Calculated properties

HSEsol+SOC gives the (001) surface of Ba2SrS3 (space group Immm) (13.2 Å film) (remark: doubtful: it includes the strain energy of another functional's geometry) a surface energy of 0.71 J/m2.
Experiment gives undoped KO3Ta (Pm-3m) a band gap of 3.5 eV (powder, diffuse reflectance). SOGGA11-X gives a substitutional Zr impurity at the Ta site (Zr_Ta) in KO3Ta (space group C2/m, monoclinic) (1/6 substitution) (remark: doubtful) a calculated largest spacing between adjacent energy levels near the Fermi level of 4.942 eV.
r²SCAN+SOC predicts that a substitutional Li impurity at the Pd site (Li_Pd) (site 2 of 3) in AgLa2Pd4Si3 (space group P-4m2, tetragonal) (1/16 substitution) has an electronic density of states near the Fermi level (within about 0.4 eV) of 0.529 states/eV per atom.
DFT-PBEsol predicts that a neutral H interstitial in Nb2IrRh (space group P4/mmm) (32-atom cell) has an electronic density of states near the Fermi level (within about 0.4 eV) of 0.778 states/eV per atom.
DFT-r2SCAN predicts that a substitutional As impurity at the Te site (As_Te) in KTe2Tl (space group I4/mcm, tetragonal) (1/16 substitution) has a substitution energy of 1.57 eV.
optB88-vdW gives Cu substituting for Rh in Nb3Rh (space group Pm-3n) (1 in 8) an electronic density of states near the Fermi level (within about 0.4 eV) of 0.964 states/eV per atom.
DFT (LDA) predicts that neutral interstitial O (O_i) in As6Ga5In2Sb (space group R3m, rhombohedral) (pure-element reservoirs, 42-atom supercell) (remark: doubtful: it includes the strain energy of another functional's geometry) has an E_form of -1.25 eV.
DFT-r2SCAN predicts that KH2MnPO5 (space group Pmn21) (remark: not the ground state) has a maximum site-projected spin moment of 4.572 Bohr magnetons.
DFT-HSE06 gives the (010) surface of MgCdS2 (space group Pmc21) (14.1 Å film) an electron affinity χ of 3.71 eV.
DFT-r2SCAN gives BeGeAs2 (space group I-42d) a K0 of 77 GPa.
PET-MAD-S 1.6 (machine-learned potential) predicts that AgHf2LiSc2Se8 (space group Imm2, orthorhombic) has a formation energy of -1.54 eV per atom.
DFT-r2SCAN predicts that C2Hf8N3 (110) (space group C2/m, monoclinic) (11.0-Å-thick slab) has an E_vac − EF of 3.11 eV.
DFT-HSE06 gives CaCl3Rb (100) (space group P4/mbm, tetragonal) (11.1-Å-thick slab) an average nearest-neighbor distance of 2.805 Å, an extent of the slab's atomic coordinates along the surface normal of 10.26 Å and a minimum interatomic distance of 2.593 Å.
MACE-MPA-0 (machine-learned potential) gives Ta2MoCo9 (space group P-3m1) an average volume per atom of 12.0 Å³ per atom.
rVV10 gives a 2D sheet of NbSeTe (space group R3m, rhombohedral) (2L) an electronic density of states near the Fermi level (within about 0.2 eV) of 1.065 states/eV per atom.
DFT-r2SCAN predicts that a sheet of V2MoSe6 (space group C2/m) (1 layer) (remark: doubtful: the average over energy may be far from the value at the Fermi level itself, and can even change the other way) has an electronic density of states near the Fermi level (within about 0.2 eV) of 0.298 states/eV per atom.